* Rb2PuO2Cl4 in C2/m, N substituting for O, 25% N: r²SCAN0 (remark: doubtful) theoretical maximum gap around the Fermi energy 3.075 eV
* In5Al2Sb7 in Cm, Ga substituting for Al (site 1 of 2), 1 in 6: HSE06 theoretical maximum gap around the Fermi energy 0.607 eV, theoretical gap between the highest occupied and lowest unoccupied levels 0.607 eV
* Ba2CrNbO6 in #225, substitutional cobalt impurity at the chromium site, 1 in every 4 substituted: HSE06 (remark: not the ground state; doubtful) theoretical maximum gap around the Fermi energy 1.431 eV
* Pb3Cd4S5Se2 in P1, Sn substituting for Pb (site 3 of 3), 1 in 6: HSE06 theoretical maximum gap around the Fermi energy 1.276 eV, theoretical gap between the highest occupied and lowest unoccupied levels 1.276 eV
* Ga5AlN6 in #6, neutral interstitial oxygen, supercell of 24 atoms: HSE06 theoretical maximum gap around the Fermi energy 3.357 eV, theoretical gap between the highest occupied and lowest unoccupied levels 3.357 eV
* CsB2TaO6 in #31: SCAN0 theoretical maximum gap around the Fermi energy 6.067 eV, theoretical gap between the highest occupied and lowest unoccupied levels 6.067 eV
* silver mercuric iodide in #111, substitutional gold impurity at the mercury site, 1 in every 4 substituted: GGA-PBEsol theoretical maximum gap around the Fermi energy 0.822 eV, theoretical gap between the highest occupied and lowest unoccupied levels 0.000 eV [experiment: Ag2HgI4 (I-4): band gap 2.45 eV (nanostructure, diffuse reflectance)]
* PdSnS4 in C2/m, neutral Sn-on-Pd antisite, 36-atom cell: r²SCAN+D3(BJ) theoretical maximum gap around the Fermi energy 0.801 eV, theoretical gap between the highest occupied and lowest unoccupied levels 0.801 eV